Computed values

Q: What does r2SCAN meta-GGA give for ordered In$_{1.5}$Ga$_{0.5}$O$_3$ (space group No. 146) (remark: doubtful: it includes the strain energy of another functional's geometry)?
A: The formation energy is -1.90 eV/atom.

Q: What does DFT (PBE) give for vacancy-ordered double perovskite rubidium hexabromostannate (space group No. 225) (+0.5% (110) biaxial strain)?
A: The volume is 37.2 Å³/atom.

As measured, InSbSe3 (Pnma) has a band gap of 0.92 eV (optical measurement).
Q: What does DFT-LDA give for InSbSe$_3$ (space group No. 160)?
A: The computed band gap is 0.30 eV.

Task: estimate the DFT (PBEsol) result for CNTaZr (space group No. 160).
Answer: density of states within about 0.2 eV of the Fermi level 0.296 states/eV per atom, mean Fermi velocity 7.675 10⁵ m/s, Drude plasma energy (mean over directions) 6.779 eV, Drude plasma energy (in the basal plane) 7.299 eV, Drude plasma energy (along c) 5.597 eV and resistivity times mean free path, ρλ (mean over directions) 9.176 10⁻¹⁶ Ω m²

Q: What does PET-MAD-S 1.6 (machine-learned potential) give for AlB$_3$N$_2$P$_2$ (space group No. 38)?
A: The bulk modulus is 164 GPa.

Q: What does revPBE give for aluminium oxide (space group No. 148) (remark: doubtful: it includes the strain energy of another functional's geometry)?
A: The energy relative to the C2/m structure is 37.56 meV/atom.

Task: estimate the optB88-vdW result for ordered SnSe$_{1.5}$Te$_{0.5}$ (space group No. 156).
Answer: computed band gap 0.00 eV

Q: What does DFT (PBEsol) give for CN$_3$Zr$_4$ (space group No. 221) (remark: doubtful: it includes the strain energy of another functional's geometry)?
A: The formation energy is -1.75 eV/atom.

Task: estimate the DFT (PBEsol) result for N$_2$PdTi (space group No. 194).
Answer: computed band gap 0.00 eV

Q: What does DFT (PBEsol) give for Br$_5$Cs$_3$Zn (space group No. 140) (-1.5% (001) biaxial strain)?
A: The computed band gap is 3.73 eV.

Task: estimate the DFT (PBEsol) result for HfSiTi (space group No. 194) (+1.2% (0001) biaxial strain).
Answer: computed band gap 0.00 eV

Task: estimate the r2SCAN meta-GGA result for Nb$_2$Ni$_8$TaTi (space group No. 160).
Answer: volume 12.6 Å³/atom

Q: What does rev-vdW-DF2 give for ordered HfSe$_{1.5}$Te$_{0.5}$ (space group No. 164) (P-3m1-ordered, unlike-pair fraction 25%)?
A: The density of states within about 0.4 eV of the Fermi level is 0.175 states/eV per atom.

Q: What does DFT (PBE) give for N$_2$TaTi (space group No. 44) (+1% (010) biaxial strain)?
A: The lattice constant a is 2.960 Å, the lattice constant b is 5.585 Å, the lattice constant c is 5.119 Å, the density is 10.08 g/cm³, the mean distance to the nearest neighbour is 2.203 Å and the shortest distance from Ta to its first shell of neighbours is 2.201 Å.

Q: What does DFT-LDA give for Sn2SSe (space group Amm2)?
A: The formation energy is -0.54 eV/atom.

Task: estimate the rVV10 result for Sr2CoWS6 (space group Fm-3m) (at 4 GPa) (remark: doubtful).
Answer: density of states within about 0.2 eV of the Fermi level 0.338 states/eV per atom and spin polarisation near the Fermi level 26.89 %